Calculated properties

When LiAlSe2 (Pna21) is measured, the band gap is 3.6 eV (powder, optical band gap).
Q: What does AM05 give for LiAlSe2 [P-3m1, trigonal]?
A: The calculated bandgap energy is 1.78 eV.

Q: What does rSCAN give for YSc2InN4 [I4/mmm] (+1% uniaxial strain along [110])?
A: The calculated bandgap energy is 1.04 eV.

Task: estimate the LAK result for In2Al2PSb3 [R3m].
Answer: calculated bandgap energy 0.00 eV

Q: What does HSE06 give for CaAg2S2 [P-3m1, trigonal] (using the SrAg2S2 cell parameters)?
A: The calculated bandgap energy is 1.83 eV.

Q: What does vdW-DF2 give for ordered Mg0.2Cd0.8Se0.4Te0.6 [R3m, rhombohedral]?
A: The calculated bandgap energy is 0.00 eV.

Q: What does PBEsol give for half-Heusler HfIrBi?
A: The calculated bandgap energy is 0.00 eV.

Q: What does HSE06 give for Ba3As6N8O6 [P-3, trigonal]?
A: The calculated bandgap energy is 4.57 eV.

Task: estimate the HISS result for BiSb3S6 [Cm] (at 1 GPa).
Answer: calculated bandgap energy 1.12 eV

Task: estimate the evGW0@r2SCAN result for Cd2Si2P3Bi [C2, monoclinic].
Answer: calculated bandgap energy 1.10 eV

Task: estimate the vdW-DF2 result for Ga2AlInAs3Sb [Cm].
Answer: calculated bandgap energy 0.00 eV

Q: What does HSE06 give for Mg2CdO3 [Pmmm, orthorhombic] (using the Mg2ZnO3 cell parameters)?
A: The calculated bandgap energy is 3.23 eV.

Q: What does HSE06 give for Ca2Ag3Sn [R-3m, rhombohedral]?
A: The calculated bandgap energy is 0.00 eV.

Q: What does evGW0@r2SCAN give for Ba5AsP7 [Cm, monoclinic] (using the Ca5AsP7 cell parameters)?
A: The calculated bandgap energy is 0.76 eV.

Q: What does vdW-DF-cx give for Sb4Se3 [Pnma]?
A: The calculated bandgap energy is 1.13 eV.

Q: What does HSE06 give for RbMgInCl6 [P312, trigonal]?
A: The calculated bandgap energy is 5.31 eV.

In experiments on Ba2ScSbO6 (Fm-3m), the band gap is 4.2 eV (powder, diffuse reflectance).
Q: What does r2SCAN give for Ba2ScSbO6 [Fm-3m]?
A: The calculated bandgap energy is 4.19 eV.